CdSO4 (C2/c, #15) by HSE06 => photon energy at which the absorption coefficient reaches 10 μm⁻¹ 6.807 eV, power reflection coefficient at 589 nm 6.352 %, refractive index at 589 nm 1.674, extinction coefficient at 589 nm 0.000, refractive index at 193 nm 1.995, extinction coefficient at 193 nm 0.044
LaZn4Ga2 (Cmmm, #65), pressure: 20 GPa by PET-OMat-S (machine-learned potential) => mean atomic volume 15.4 Å³ per atom
PoSe2 (C2/m, #12) by RS-DDH => calculated band gap 0.77 eV
Ag2CuAl3 (P3m1, #156) by LDA (remark: doubtful) => N(E) within ~0.2 eV of EF 0.254 states/eV per atom
cubic perovskite KTaO3, -0.5% (110) biaxial strain by PBEsol => electron effective mass m* 0.38 m_0 [experiment: unstrained KTaO3 (perovskite, Pm-3m): electron mass = 0.8 m_e (density-of-states, Seebeck coefficient)]
CoIn2GeO6 (R3, #146) by r2SCAN => heat of formation -1.70 eV/atom
CoAg4Cu3 (P3m1), -1.5% biaxial strain in the (10-10) plane by PBEsol => net spin moment 0.21 Bohr magnetons per atom
HfTiTe4 (P2/m, #10) by r2SCAN => N(E) within ~0.4 eV of EF 0.382 states/eV per atom
Mn2Co2Al7 (C2/m, #12) by MACE-MPA-0 (machine-learned potential) => bulk modulus B 117 GPa
MnGeF4 (C2/c) by PBEsol (remark: without LO-TO splitting) => highest-frequency Γ mode without LO–TO splitting 403 1/cm
TiC (P63/mmc, #194) by PET-OMAD-S (machine-learned potential) => mean atomic volume 10.5 Å³ per atom [experiment: TiC (Fm-3m): volume = 10.13 Å³/atom (diffraction)]
Rb2FeSe2O6 (R-3m, #166) by r2SCAN => mean atomic volume 16.0 Å³ per atom